Calculated properties

Task: estimate the vdW-DF-cx result for ordered In0.5Ga0.5P0.5Sb0.5 (Pmm2) (+1.2% equibiaxial strain in (100)).
Answer: energy difference ΔE with respect to the unstrained lattice 2.804 meV atom⁻¹ and ⟨σ_∥⟩ (tension positive) 1.352 GPa

Task: estimate the PBE+D3(BJ) result for BiSbSe2 (P3m1).
Answer: mean atomic volume 28.0 A^3/atom

Q: What does rev-vdW-DF2 give for Ga2SbF (P-6m2)?
A: The theoretical density is 4.668 g cm⁻³, the avg. NN distance r_NN is 2.436 angstrom, the a is 3.641 angstrom, the unit cell dimension c is 17.36 angstrom and the avg. NN distance at the F site (3 neighbors) is 2.281 angstrom.

Q: What does r2SCAN meta-GGA give for TiGdGe (I4/mmm) (-1% equibiaxial strain in (001))?
A: The net magnetic moment μ is 2.99 μB per atom.
When unstrained TiGdGe (I4/mmm) is measured, the saturation moment per atom is 2.333 μB (polycrystal, 10 K, saturation magnetisation).

Task: estimate the DFT (PBE) result for xifengite (Fe5Si3) (-3.6% equibiaxial strain in (0001)).
Answer: calculated bandgap energy 0.00 eV
When unstrained Fe5Si3 (P63/mcm) is measured, the band gap is 0 eV (metallic, no gap).

Q: What does DFT (PBE) give for LiInO (P4/mmm)?
A: The mean atomic volume is 13.8 A^3/atom.

Task: estimate the r2SCAN meta-GGA result for V2O5 (I4/mmm).
Answer: mean atomic volume 15.2 A^3/atom
As measured, V2O5 (Pmmn) has a volume of 12.80 Å³/atom (292 K, diffraction).

Q: What does DFT (PBE) give for Pb4C3Ge (P-4m2) (external pressure of 6 GPa)?
A: The mean atomic volume is 20.8 A^3/atom.

Q: What does PET-OMat-S (machine-learned potential) give for ordered ScGa0.5Al0.5O3 (Cm)?
A: The mean atomic volume is 11.4 A^3/atom.

Q: What does PET-OMAD-S (machine-learned potential) give for CuAg3Br4 (R-3m)?
A: The lowest optical phonon frequency at Γ (imaginary shown as negative) is 21.66 cm-1.

Q: What does DFT (PBEsol) give for ordered In0.5Ga0.5Sb (P3m1) (-1% equibiaxial strain in (0001)) (remark: without LO-TO splitting)?
A: The highest phonon wavenumber at q = 0 (without LO–TO splitting) is 211 cm-1.

Q: What does DFT (PBEsol) give for WFe (Cmmm) (-2% uniaxial strain along [001])?
A: The a is 3.164 angstrom, the lattice parameter b is 4.187 angstrom, the unit cell dimension c is 3.998 angstrom, the theoretical density is 15.03 g cm⁻³, the avg. NN distance r_NN is 2.549 angstrom and the minimum first-shell distance around Fe is 2.549 angstrom.

Task: estimate the r²SCAN+D3(BJ) result for Sc4O3S3 (P2/m).
Answer: mean atomic volume 15.5 A^3/atom

Task: estimate the optB86b-vdW result for L12 Ni3Pt (Pm-3m).
Answer: elastic stiffness constant C44 131.5 GPa and largest local magnetic moment (spin contribution) 0.679 μB

Task: estimate the DFT-LDA result for CrMoW2N4 (P-3m1) (-0.75% axial strain in the [11-20] direction) (remark: doubtful).
Answer: mean atomic volume 9.3 A^3/atom

Task: estimate the SevenNet-l3i5 (machine-learned potential) result for Cu3Au-type Zn3Ti (+2% axial strain in the [110] direction).
Answer: energy difference ΔE with respect to the unstrained lattice 1.797 meV atom⁻¹ and uniaxial normal stress (compression negative) 1.867 GPa

Task: estimate the DFT (PBEsol) result for YScN2 (P4/mmm) (-4.5% uniaxial strain along [100]).
Answer: energy difference ΔE with respect to the unstrained lattice 29.51 meV atom⁻¹ and uniaxial normal stress (compression negative) -16.47 GPa

Q: What does PET-MAD-S 1.6+D3(BJ) (machine-learned potential) give for BiSb3S2Te4 (Cm) (-0.8% axial strain in the [100] direction)?
A: The mean atomic volume is 30.2 A^3/atom.

Q: What does DFT (PBEsol) give for InAlS3 (P63/mmc) (+1% uniaxial strain along [11-20])?
A: The mean atomic volume is 20.5 A^3/atom.

Task: estimate the HSE06@PBE result for WSSe (P3m1).
Answer: calculated smallest direct gap 1.763 eV
When WSSe (alloy, P63/mmc) is measured, the optical gap is 1.77 eV (1 layer, micro-photoluminescence peak).

Task: estimate the DFT-LDA result for SiGe5N8 (Pm).
Answer: formation energy from the elements -0.64 eV/atom

Task: estimate the DFT-LDA result for Al6PAs3Sb2 (Pmm2) (+2.4% uniaxial strain along [010]).
Answer: energy difference ΔE with respect to the unstrained lattice 4.018 meV atom⁻¹ and uniaxial normal stress (compression negative) 2.248 GPa

Task: estimate the DFT (PBEsol) result for CSiO4 (F-43m).
Answer: lowest optical phonon frequency at Γ (imaginary shown as negative) -210.2 cm-1

Q: What does PET-OMAD-S (machine-learned potential) give for ordered Ge0.25Sn0.75 (P2/m)?
A: The formation energy from the elements is 0.04 eV/atom.